Simulation summary

| Compound | Space group | Case | Functional | Remark | Phonon-limited resistivity at 300 K [μΩ cm] | observed |
|---|---|---|---|---|---|---|
| AuGa2 | #225 | - | r²SCAN | - | 10.2 | resistivity = 13 μΩ cm (295 K, quoted from Jan et al.) |
| beta-lithium aluminide | #227 | - | r²SCAN | - | 39.3 | resistivity = 10 μΩ cm (NaTl type, approximate value) |
| EuGe2-type CaSi2 | P-3m1 | - | r²SCAN | - | 23.7 | CaSi2 (6-layer polytype, R-3m): resistivity = 56 μΩ cm (single crystal, 295 K) |
| fcc iridium | - | - | r²SCAN | - | 4.7 | resistivity = 5.26 μΩ cm (300 K, electrical conductivity) |
| rock-salt yttrium antimonide | #225 | - | GGA-PBEsol | - | 18.2 | - |
| Zr2CN | #187 | - | GGA-PBEsol | - | 24.4 | - |
| B11 ZrAg | P4/nmm | - | GGA-PBEsol | - | 14.6 | - |
| AlB2-type titanium diboride | #191 | at 1.5 GPa | GGA-PBEsol | - | 6.3 | TiB2 (P6/mmm) at ambient pressure: resistivity = 7.4 μΩ cm (polycrystal, 99% dense, 298 K, four-point ac impedance) |
| D022 titanium trialuminide | #139 | +1.6% uniaxial strain along [001], other dimensions held | GGA-PBEsol | - | 9.9 | TiAl3 (I4/mmm): resistivity = 20 μΩ cm (film, approximate value) |
| Cu2Al3 | #164 | -1% biaxial strain in the (0001) plane | GGA-PBEsol | - | 6.8 | - |
| HfTaN2 | #187 | on the lattice of HfMoN2 | GGA-PBEsol | - | 18.2 | - |
| C15 ZrZn2 | Fd-3m | -3% uniaxial strain along [001], other dimensions held | r²SCAN | doubtful | 85.5 | - |
| C15 ZrMo2 | - | - | r²SCAN | - | 13.1 | - |
| Hf2Pd | I4/mmm | - | GGA-PBEsol | - | 15.5 | - |
| CsCl-type CaPd | #221 | - | r²SCAN | - | 7.3 | - |
| antiperovskite Ti3InC | #221 | - | GGA-PBEsol | - | 40.3 | - |
| Mo2CSi | #187 | - | r²SCAN | - | 23.0 | - |
| NiAs-type NiTe | P63/mmc | - | r²SCAN | - | 19.4 | - |
| ε-dititanium nitride | #136 | +1.2% biaxial strain in the (001) plane | GGA-PBEsol | - | 23.3 | - |
| hexagonal tantalum diboride | - | - | r²SCAN | - | 11.7 | resistivity = 14 μΩ cm (298 K, probably sintered sample) |
| hcp zinc | - | - | r²SCAN | - | 5.5 | resistivity = 6 μΩ cm (293 K) |
| AlB2-type ScB2 | P6/mmm | +1.5% shear strain between [11-20] and [1-100] | r²SCAN | - | 8.8 | unstrained ScB2 (P6/mmm): resistivity = 55 μΩ cm (293 K, approximate, read from a figure) |
| CrB-type CaSi | Cmcm | at 2 GPa | GGA-PBEsol | - | 30.1 | CaSi (CrB type, Cmcm) at ambient pressure: resistivity = 61.8 μΩ cm (300 K, four-point van der Pauw) |
| lanthanum hexaboride | #221 | at 2.5 GPa | GGA-PBEsol | - | 6.5 | LaB6 (Pm-3m) at ambient pressure: resistivity = 15 μΩ cm (300 K) |
| L12 Ni3Ge | Pm-3m | at 8 GPa | r²SCAN | doubtful | 34.0 | - |
| TiAgAl2 | #187 | - | r²SCAN | - | 23.8 | - |
| vanadium arsenide | #194 | - | GGA-PBEsol | - | 41.5 | VAs (Pnma): resistivity = 473 μΩ cm (powder, 300 K, four-lead) |
| AuAg2Sn | #164 | - | GGA-PBEsol | - | 8.5 | - |
| Ti2Li | I4/mmm | - | GGA-PBEsol | - | 27.3 | - |
| CuWMoAl | #216 | - | r²SCAN | - | 14.0 | - |
| TiWAlC | #187 | - | GGA-PBEsol | - | 41.8 | - |
| TaWSi4 | #123 | - | GGA-PBEsol | - | 14.6 | - |